{"compound": "H3 O9 P7", "space_group": "P1, no. 1", "system": "start: r²SCAN", "method": "G0W0 from r2SCAN", "min. Eg^dir (G0W0, r2SCAN start) [eV]": 6.80, "lowest direct bandgap relative to the fundamental bandgap (one-shot GW from r2SCAN) [eV]": 0.08}
{"compound": "O2 S1 Y2", "space_group": "Immm, no. 71", "method": "G0W0 from r2SCAN", "min. Eg^dir (G0W0, r2SCAN start) [eV]": 5.36, "lowest direct bandgap relative to the fundamental bandgap (one-shot GW from r2SCAN) [eV]": 0.35}
{"compound": "BaSrGeSi3", "space_group": "Pnma", "system": "start: r²SCAN", "method": "G0W0 from r2SCAN", "min. Eg^dir (G0W0, r2SCAN start) [eV]": 1.40, "lowest direct bandgap relative to the fundamental bandgap (one-shot GW from r2SCAN) [eV]": 0.09}
{"compound": "Cs1 Mg1 O4 V1", "space_group": "Pnma, no. 62", "system": "start: r²SCAN", "method": "G0W0 from r2SCAN", "min. Eg^dir (G0W0, r2SCAN start) [eV]": 6.84, "lowest direct bandgap relative to the fundamental bandgap (one-shot GW from r2SCAN) [eV]": 0.00}
{"compound": "laurionite-type Ba(OH)I", "system": "start: r²SCAN", "method": "G0W0 from r2SCAN", "min. Eg^dir (G0W0, r2SCAN start) [eV]": 6.44, "lowest direct bandgap relative to the fundamental bandgap (one-shot GW from r2SCAN) [eV]": 0.00}
{"compound": "As2 Mg1 Se2 Sr3 Zn1", "space_group": "R3m, no. 160", "system": "start: r²SCAN", "method": "G0W0 from r2SCAN", "min. Eg^dir (G0W0, r2SCAN start) [eV]": 2.09, "lowest direct bandgap relative to the fundamental bandgap (one-shot GW from r2SCAN) [eV]": 0.00}
{"compound": "K2 O4 W1", "space_group": "C2/m, no. 12", "system": "start: r²SCAN", "method": "G0W0 from r2SCAN", "min. Eg^dir (G0W0, r2SCAN start) [eV]": 7.55, "lowest direct bandgap relative to the fundamental bandgap (one-shot GW from r2SCAN) [eV]": 0.22}
{"compound": "2H-WSeS", "space_group": "P63mc", "system": "start: r²SCAN", "method": "G0W0 from r2SCAN", "min. Eg^dir (G0W0, r2SCAN start) [eV]": 2.10, "lowest direct bandgap relative to the fundamental bandgap (one-shot GW from r2SCAN) [eV]": 0.45, "observed": "WSeS (alloy, P63/mmc): optical gap 1.77 eV (1 layer, micro-photoluminescence peak)"}
{"compound": "RuTeSe", "space_group": "P213", "system": "start: r²SCAN", "method": "G0W0 from r2SCAN", "min. Eg^dir (G0W0, r2SCAN start) [eV]": 0.73, "lowest direct bandgap relative to the fundamental bandgap (one-shot GW from r2SCAN) [eV]": 0.19}
{"compound": "SmTiO2N", "space_group": "Pmc21", "system": "start: r²SCAN", "method": "G0W0 from r2SCAN", "remark": "4f levels left out", "min. Eg^dir (G0W0, r2SCAN start) [eV]": 3.12, "lowest direct bandgap relative to the fundamental bandgap (one-shot GW from r2SCAN) [eV]": 0.22}
{"compound": "ordered Ba0.5Sr0.5O2", "space_group": "C2/m, no. 12", "system": "start: r²SCAN", "method": "G0W0 from r2SCAN", "min. Eg^dir (G0W0, r2SCAN start) [eV]": 5.23, "lowest direct bandgap relative to the fundamental bandgap (one-shot GW from r2SCAN) [eV]": 0.00}
{"compound": "Ra3 Se1 Si3 Sn1", "space_group": "Cc, no. 9", "system": "start: r²SCAN", "method": "G0W0 from r2SCAN", "min. Eg^dir (G0W0, r2SCAN start) [eV]": 1.56, "lowest direct bandgap relative to the fundamental bandgap (one-shot GW from r2SCAN) [eV]": 0.00}
{"compound": "Se3 Y2", "space_group": "Pnma, no. 62", "system": "start: r²SCAN", "method": "G0W0 from r2SCAN", "min. Eg^dir (G0W0, r2SCAN start) [eV]": 1.44, "lowest direct bandgap relative to the fundamental bandgap (one-shot GW from r2SCAN) [eV]": 0.00}
{"compound": "Br1 Ca5 O12 P3", "space_group": "P6_3/m, no. 176", "system": "start: r²SCAN", "method": "G0W0 from r2SCAN", "min. Eg^dir (G0W0, r2SCAN start) [eV]": 7.71, "lowest direct bandgap relative to the fundamental bandgap (one-shot GW from r2SCAN) [eV]": 0.00}
{"compound": "MgGa2TeSe3", "space_group": "P1", "system": "start: r²SCAN", "method": "G0W0 from r2SCAN", "min. Eg^dir (G0W0, r2SCAN start) [eV]": 3.08, "lowest direct bandgap relative to the fundamental bandgap (one-shot GW from r2SCAN) [eV]": 0.00}
{"compound": "LiAlTe2", "space_group": "I-42d", "system": "start: r²SCAN", "method": "G0W0 from r2SCAN", "min. Eg^dir (G0W0, r2SCAN start) [eV]": 3.62, "lowest direct bandgap relative to the fundamental bandgap (one-shot GW from r2SCAN) [eV]": 0.00}